[r2SCAN+U+rVV10] TlCuScBr₆ [C2]: cell volume per atom = 31 A^3/atom
[r2SCAN] MgPd₃Ag [C2/c]: cell volume per atom = 16 A^3/atom
[r2SCAN] Y2ScZnC [P4/mmm]: cell volume per atom = 22 A^3/atom
[r2SCAN] Ca₂RuGa₂ [Immm]: cell volume per atom = 22 A^3/atom
[r2SCAN] Sr3Cu2Si4 [C2/m]: cell volume per atom = 23 A^3/atom
[r2SCAN] La2Ga [Pnma]: cell volume per atom = 30 A^3/atom
[r2SCAN+rVV10] Cs₂Rb₂ZnP₂ [R3̄m]: cell volume per atom = 40 A^3/atom
[r2SCAN] Fe₂TaSn [Fm3̄m]: cell volume per atom = 15 A^3/atom
[r2SCAN] beta-nickel monoaluminide: cell volume per atom = 12 A^3/atom [experiment: volume = 11.96 Å³/atom (diffraction)]
[r2SCAN+rVV10] CrTi₂Te₆ [C2/m]: cell volume per atom = 27 A^3/atom
[r2SCAN] Ti₂NbCo₃ [Imma]: cell volume per atom = 14 A^3/atom
[r2SCAN+U] KCr3F9 [Amm2]: cell volume per atom = 14 A^3/atom